Calculated properties

HSE06 run on monoclinic Sn2Nb2O7 (C2/m, #12) finished: calculated band gap = 2.52 eV [experimental value: Sn2Nb2O7 (pyrochlore, cubic, Fd-3m): band gap = 2.22 eV (powder, UV-vis diffuse reflectance)]